Calculations on FeRh2Al3 (space group P4/mmm) with DFT-r2SCAN yield a bulk modulus K of 211 GPa.

With r2SCAN+D3(BJ)-ATM, we obtain for C₅H₅BO₄ (space group P2₁/c) a volume per atom of 9.6 Å³ per atom. As measured, it has a volume of 10.04 Å³/atom (100 K, diffraction).

Calculations on C₆H₆Br₂N₂O (space group P1̄) (cell parameters taken from C₆H₆I₂N₂O) with r2SCAN+D3(BJ) (remark: doubtful) yield a me* of 3.18 m₀.

Calculations on BaSbO₃ (space group C2/m) with SevenNet-l3i5 (machine-learned potential) (remark: without LO-TO splitting) yield a highest-frequency Γ mode without LO–TO splitting of 548 cm⁻¹. In experiments on BaSbO3 (breathing-distorted cubic perovskite, Fm-3m), the highest zone-centre phonon is 672 cm⁻¹ (powder, Raman scattering).

Calculations on ZrSn3S7Te (space group P3m1) (-1.6% uniaxial strain along [1-100]) with r2SCAN+rVV10 yield a mean strain normal to the load axis of 0.418 %.

Calculations on SrIrNiBiSb (space group P4/nmm) with PET-OMat-S (machine-learned potential) yield a bulk modulus K of 80 GPa.

With DFT-HSE06, we obtain for MgZn3Se2Te2 (space group Cmm2) a calculated Eg^dir of 2.056 eV.

With DFT-PBEsol, we obtain for WIr₃Co₂ (space group C2/m) (uniaxial strain ε = -0.75% along [001]) a unit cell dimension a of 8.715 Å, a b-axis length of 2.684 Å, a c-axis lattice parameter of 7.418 Å, a crystallographic density Dx of 18.45 g/cm3, an average nearest-neighbour interatomic distance of 2.608 Å and a minimum distance from Ir to its nearest neighbors of 2.592 Å.

With r2SCAN+D3(BJ), we obtain for C₆H₁₄As₄O₄Te₂ (space group P1̄) a me* of 1.12 m₀.

With DFT-PBEsol, we obtain for Cs2GeClBr5 (space group I4mm) a volume per atom of 33.0 Å³ per atom.

With rVV10, we obtain for CCl₂F₃I (space group Cmce) (uniaxial strain ε = -2.4% along [001]) a volume per atom of 20.6 Å³ per atom.

With BLYP, we obtain for Mg6Si2NF (space group Fm-3m) (+0.8% biaxial strain in the (111) plane) a strain energy of 0.771 meV/atom and a mean biaxial stress (tension positive) of 0.933 GPa.